According to TPSS, ordered Ta0.5Nb0.5Zn (P4/mmm) has a density of states within about 0.2 eV of the Fermi level of 0.439 states/eV per atom.

According to r²SCAN, SrPtGa2Si (I4mm) has a resistivity at 300 K of 20 μΩ cm.

According to HSE06, Mg3Ca (Pm-3m) (in the unit cell of Mg3Y) (remark: doubtful) has a mean Fermi velocity of 8.272 10⁵ m/s.

At the PET-OMAD-S (machine-learned potential) level, anti-ThCr2Si2-type La2BiO2 (+3.38% shear deformation between [001] and [100]) shows an energy relative to the unstrained cell of 1.196 meV/atom and a shear stress of 0.508 GPa.

According to optB88-vdW, SrAgGe3 (I4mm) (remark: doubtful: it includes the strain energy of another functional's geometry) has a formation energy of -0.3 eV/atom.

At the r²SCAN level, Ga5P3Sb2 (R3m) (+3% biaxial strain in the (11-20) plane, other dimensions held) shows a mean distance to the nearest neighbour of 2.475 Å, a shortest distance from P to its first shell of neighbours of 2.401 Å and a longest distance from P to its first shell of neighbours of 2.520 Å.

At the SCAN level, NbRh4Al5 (P4/mmm) shows a density of states within about 0.2 eV of the Fermi level of 0.279 states/eV per atom.

According to PBEsol, Li2NaInCl6 (R3) ((10-10) plane strained biaxially by -2.4%) has an energy relative to the unstrained cell of 3.653 meV/atom and a mean in-plane stress, positive in tension of -1.148 GPa.

According to r2SCAN+D4, ordered CaZn0.5Cd0.5Si (C2/m) (remark: doubtful: the cell and its end members may not have kept one structure) has an energy of mixing from CaZnSi and CaCdSi in the P63/mmc structure of 8.614 meV/atom.

According to PET-OMat-S (machine-learned potential), ordered Ba0.5Sr0.5CoGaSn2 (Amm2) has a lowest optical phonon at the zone centre (negative if imaginary) of 54.11 cm⁻¹.

At the BEEF-vdW level, gadolinium pyrosilicate (C2/m) shows a magnetic moment of 1.3 μB/atom.

According to vdW-DF2, Ge2BiSbTe5 (Cm) (remark: doubtful) has an electron effective mass of 0.27 m_e.

At the rSCAN level, CuAu-I-type MnPd (+2% [001] uniaxial strain) shows a volume of 15 Å³/atom. When unstrained MnPd (P4/mmm) is measured, the volume is 14.84 Å³/atom (diffraction).

According to r²SCAN, strontium indate (Pnma) (remark: without LO-TO splitting) has a highest zone-center phonon of 604 cm-1.

According to vdW-DF2, BeZnTe2 (Pmn2_1) (remark: without LO-TO splitting) has a highest zone-center phonon of 428 cm-1.

At the WC level, Mg2Zr2Cd (I4/mmm) shows a volume of 21 Å³/atom.